DFT results

ordered BeSn$_{0.5}$Si$_{0.5}$P$_2$ [#82], (001) biaxial strain, ε = +2% | vdW-DF3-opt1 | calculated minimum direct band gap: 1.210 eV
Bi$_2$OS$_2$ [#129], [001]–[100] shear strain: +2.25% | HSE06+D3 | calculated minimum direct band gap: 1.202 eV | strain energy: 0.318 meV/atom | shearing stress (τ): 0.249 GPa [measured: Bi2OS2 (P4/nmm): optical gap = 0.99 eV (from a Tauc plot that assumes a direct transition, at an unstated temperature, by diffuse reflectance, on a powder)]
Sc$_2$TiAlC [#123] | r2SCAN+SOC | volume per atom: 17 Å³ per atom
CaAgZnAl$_2$ [#44], lattice fixed to that of SrAgZnAl$_2$ | DFT (PBEsol) | electronic DOS in a window of about ±0.2 eV centered on the Fermi energy: 0.452 states/eV per atom | direction-averaged ω$_p$: 6.138 eV | direction-averaged ρλ: 11.11 10⁻¹⁶ Ω m²
ordered LiBaP$_{0.5}$As$_{0.5}$ [#187] | MACE-MPA-0 (machine-learned potential) | elastic constant C$_{44}$: 26.52 GPa | ν$_{VRH}$: 0.259 | aggregate compressional wave velocity V$_P$: 4.336 km s⁻¹ | transverse elastic wave velocity in the polycrystal: 2.474 km s⁻¹ | Debye temperature from elastic wave velocities: 275.2 K
Pb$_3$CdS$_4$ [#12] | PET-OMAD-S (machine-learned potential) | formation enthalpy: -0.5 eV/atom
Li$_2$PtS$_2$ [#36] | DFT (PBEsol) | wavenumber of the lowest-lying optical phonon at the Brillouin zone centre (negative if imaginary): 31.40 cm⁻¹ | mean clamped-ion dielectric constant: 8.892 | static refractive index n(0) averaged over directions: 2.982
Nb2PdPt5 [C222] | r2SCAN meta-GGA | formation enthalpy: -0.7 eV/atom
ordered Sr$_{0.5}$Ca$_{0.5}$MoO$_4$ [#82] | r2SCAN+D3(BJ)-ATM (remark: doubtful) | hole effective mass (harmonic mean over directions): 2.317 m_e
ordered Zr$_{0.5}$Ti$_{0.5}$Ge [#10] | r2SCAN meta-GGA | calculated density: 6.687 g/cc | average distance from each atom to its closest neighbor: 2.658 Å | cell length a: 3.105 Å | b: 3.757 Å | lattice constant c: 6.227 Å | conventional unit-cell parameter β: 103.6 °
ordered Ba$_{0.5}$Sr$_{0.5}$NbO$_3$ [#225], under 5 GPa pressure | DFT (PBEsol) | electronic DOS in a window of about ±0.2 eV centered on the Fermi energy: 0.228 states/eV per atom
La$_3$YSc$_4$S$_{12}$ [#6] | r2SCAN meta-GGA | formation enthalpy: -2.4 eV/atom
Al$_6$AsPS$_4$ [#12], lattice fixed to that of Sc$_6$AsPS$_4$ | r2SCAN meta-GGA | electronic DOS in a window of about ±0.4 eV centered on the Fermi energy: 0.278 states/eV per atom
Ca$_2$AuO$_2$Br [#166] | r2SCAN meta-GGA | calculated VBM–CBM gap: 3.3 eV
PdAuIn [#74] | DFT (PBEsol) | Debye temperature from elastic wave velocities: 236.5 K
Ca2Pd4SiGeSb2 [Amm2] | DFT (PBEsol) (remark: without LO-TO splitting) | maximum zone-center phonon frequency (no LO-TO splitting): 316 cm⁻¹
ZrV$_2$S$_3$Se$_3$ [#156] | rVV10 | wavenumber of the lowest-lying optical phonon at the Brillouin zone centre (negative if imaginary): -90.54 cm⁻¹
BeZnCd$_4$S$_6$ [#8] | MS0 | volume per atom: 22 Å³ per atom
ordered GaSb$_{0.625}$As$_{0.375}$ [#119] | rSCAN | calculated VBM–CBM gap: 0.0 eV
PbSi$_5$C$_6$ [#115] | TASK (remark: doubtful) | hole effective mass (harmonic mean over directions): 0.790 m_e
ottemannite (Sn$_2$S$_3$), +1.5% [010] uniaxial strain, lateral dimensions fixed | PET-MAD-S 1.6 (machine-learned potential) | wavenumber of the lowest-lying optical phonon at the Brillouin zone centre (negative if imaginary): 27.39 cm⁻¹
Y$_4$Te$_3$S$_4$ [#12], [100]–[010] shear strain: +3.6% | HISS | calculated minimum direct band gap: 2.413 eV
TaVSn [#74] | DFT (PBEsol) | wavenumber of the lowest-lying optical phonon at the Brillouin zone centre (negative if imaginary): 30.10 cm⁻¹
Na2ThBr6 [P-31m] | MACE-MPA-0+D3(BJ) (machine-learned potential) | elastic constant C$_{44}$: 4.45 GPa | ν$_{VRH}$: 0.267
LaCoNiP$_2$ [#119], (001) biaxial strain, ε = +2% | HSE06 hybrid DFT | magnetic moment: 0.4 μ_B/atom
Si$_3$C [#186], lattice fixed to that of Ge$_3$C | r2SCAN meta-GGA | electronic DOS in a window of about ±0.2 eV centered on the Fermi energy: 0.086 states/eV per atom
NbCoGa$_2$ [#123], uniaxially strained by -3% along [100] | MACE-MPA-0 (machine-learned potential) | volume per atom: 14 Å³ per atom
TiCoAl5 [P4/mmm] | DFT (PBEsol) | electrical resistivity at 300 K: 12 μΩ cm
MoTaC2 [P63/mmc], on the lattice of MoVC2 | HSE06 hybrid DFT | calculated VBM–CBM gap: 0.0 eV
ordered Ga$_{0.75}$Al$_{0.25}$As$_{0.5}$Sb$_{0.5}$ [#25] | DFT-LDA | formation enthalpy: -0.2 eV/atom
As$_4$Se$_3$ [#62] | DD-RSH-CAM | calculated VBM–CBM gap: 2.3 eV
Ca$_2$Co$_3$Ag [#166] | MACE-MPA-0 (machine-learned potential) | incompressibility: 74 GPa